When S6W5 (space group P-31c) is calculated with DFT-r2SCAN, the density is 10.97 g/cm³, the mean distance to the nearest neighbour is 2.403 Å, the lattice constant a is 5.554 Å, the lattice constant c is 12.60 Å and the mean distance from the W site to its 6 nearest neighbours is 2.450 Å.
When Cd2S3SeZn2 (space group P3m1) is calculated with DFT-PBEsol, the hole mass (harmonic mean over directions) is 0.307 m_e, the shear modulus (Hill average) is 22.33 GPa, the Young's modulus (Hill average) is 60.12 GPa, the elastic constant C11 is 93.60 GPa and the elastic constant C12 is 50.84 GPa.
We ran DFT-r2SCAN on Ag7Cu (space group P4/mmm) (+2% biaxial strain in (110), no Poisson relaxation) and found that its density of states within about 0.2 eV of the Fermi level is 0.274 states/eV per atom, its energy relative to the unstrained cell is 8.667 meV/atom and its mean in-plane stress, positive in tension is 3.984 GPa.
When GaIn6Sb7 (space group R3) is calculated with DFT-r2SCAN, the formation energy is -0.24 eV per atom.
We ran DFT-HSE06 on InSc2Se4Tl (space group P2/m) (remark: doubtful) and found that its mean electron effective mass is 0.86 electron masses.
We ran DFT-PBEsol on BaN2Y2 (space group I4/mmm) and found that its volume is 21.8 Å³ per atom.
We ran rev-vdW-DF2 on S2V (space group Fmm2) and found that its formation energy is -1.04 eV per atom.
We ran DFT-HSE06 on In2Pd (space group Fm-3m) and found that its density of states within about 0.2 eV of the Fermi level is 0.328 states/eV per atom, its mean Fermi velocity is 13.57 10⁵ m/s, its shear modulus (Hill average) is 26.75 GPa, its Young's modulus (Hill average) is 72.68 GPa, its elastic constant C11 is 119.8 GPa and its elastic constant C12 is 68.59 GPa.
We ran DFT-r2SCAN on MnGa2Al6 (space group P-62m) and found that its formation energy is -0.02 eV per atom.
We ran DFT-PBEsol on AuGa2LaRu (space group P4/nmm) and found that its density of states within about 0.2 eV of the Fermi level is 0.735 states/eV per atom.
When Au4Bi3Ga3 (space group P3m1) (-1% isotropic strain within the (0001) plane) is calculated with DFT-r2SCAN, the lattice constant a is 4.409 Å, the lattice constant c is 13.86 Å, the density is 11.56 g/cm³, the mean distance to the nearest neighbour is 2.728 Å, the shortest distance from Bi to its first shell of neighbours is 2.855 Å and the longest distance from Bi to its first shell of neighbours is 3.025 Å.
We ran DFT-r2SCAN on Sc4Sb2PSe (space group P4/mmm) and found that its density of states within about 0.2 eV of the Fermi level is 0.264 states/eV per atom.
When GaAl3BP5 (space group R3m) is calculated with PET-MAD-S 1.6 (machine-learned potential), the shear modulus (Hill average) is 54.57 GPa, the Young's modulus (Hill average) is 136.1 GPa, the elastic constant C11 is 162.3 GPa, the elastic constant C12 is 52.88 GPa, the elastic constant C13 is 43.60 GPa and the elastic constant C33 is 203.0 GPa.
We ran DFT-PBEsol on C3LuTi3 (space group Cc) and found that its density of states within about 0.4 eV of the Fermi level is 0.566 states/eV per atom.
We ran DFT-HSE06 on chalcopyrite As2CdGe (-1.5% isotropic strain within the (110) plane) and found that its theoretical smallest direct gap is 0.616 eV. Experiment gives unstrained As2CdGe (I-42d) a band gap of 0.57 eV.
When C2N2S3 (space group Pnma) (P = 6 GPa) is calculated with r2SCAN+D3(BJ), the hole mass (harmonic mean over directions) is 1.760 m_e.
We ran DFT-r2SCAN on Cd3Cu2Sn (space group Cmmm) and found that its density is 8.639 g/cm³, its mean distance to the nearest neighbour is 2.829 Å, its lattice constant a is 4.199 Å, its lattice constant b is 12.79 Å, its lattice constant c is 4.174 Å and its mean distance from the Cd site to its 12 nearest neighbours is 2.980 Å.
We ran PET-OMAD-S (machine-learned potential) on Ca2CrP3 (space group P-1) (-3% biaxial strain in the (001) plane) and found that its volume is 18.1 Å³ per atom.
We ran vdW-DF-cx on HfN (space group F-43m) and found that its density of states within about 0.2 eV of the Fermi level is 0.321 states/eV per atom.
We ran DFT-HSE06 on AgAlSe2SiTe2 (space group P1) and found that its formation energy is -0.47 eV per atom.
When AgAl5CuNi (space group P3m1) is calculated with DFT-r2SCAN, the density is 5.083 g/cm³, the mean distance to the nearest neighbour is 2.448 Å, the lattice constant a is 4.218 Å, the lattice constant c is 7.741 Å and the mean distance from the Ni site to its 11 nearest neighbours is 2.612 Å.
We ran GAM on Hg3STe2 (space group P3m1) and found that its volume is 35.7 Å³ per atom.
When AgCaFTe (space group P4/nmm) (uniaxial [001] strain of -0.5%) is calculated with DFT-HSE06 (remark: doubtful), the hole mass (harmonic mean over directions) is 0.577 m_e.
When CrRh2 (space group I4/mmm) is calculated with DFT-HSE06, the density of states within about 0.2 eV of the Fermi level is 0.631 states/eV per atom, the mean Fermi velocity is 6.128 10⁵ m/s, the shear modulus (Hill average) is 148.8 GPa, the Young's modulus (Hill average) is 380.9 GPa, the elastic constant C11 is 586.9 GPa and the elastic constant C12 is 116.6 GPa.
When BeCu4Ge2Se6Te2Zn (space group Pm) (+1.6% isotropic strain within the (001) plane) is calculated with BEEF-vdW, the volume is 24.2 Å³ per atom.
We ran DFT-PBEsol on SmAgTe2 (space group R-3m) and found that its formation energy is -0.76 eV per atom.
We ran DFT-HSE06 on FePt2Rh (space group I-4m2) and found that its density of states within about 0.2 eV of the Fermi level is 0.440 states/eV per atom, its spin polarisation near the Fermi level is -21.23 % and its largest spin moment on one atom is 3.608 μB.
When Cu2SnTe3 (space group Imm2) (+1.5% biaxial strain in (010), no Poisson relaxation) is calculated with DFT-r2SCAN, the density of states within about 0.2 eV of the Fermi level is 0.111 states/eV per atom, the energy relative to the unstrained cell is 4.714 meV/atom and the mean in-plane stress, positive in tension is 1.684 GPa.
We ran MACE-MPA-0 (machine-learned potential) on Cd7Se3Te4 (space group R3m) and found that its bulk modulus is 36 GPa.
When trirutile O6Ta2Zn is calculated with MACE-MPA-0 (machine-learned potential) (remark: without LO-TO splitting), the highest zone-center phonon frequency is 854 cm⁻¹.
When AgAl2AuS4 (space group P222_1) is calculated with PET-OMat-S+D3(BJ) (machine-learned potential), the volume is 20.7 Å³ per atom.
When BN2Sc (space group P3m1) is calculated with DFT-PBEsol, the theoretical band gap is 1.91 eV.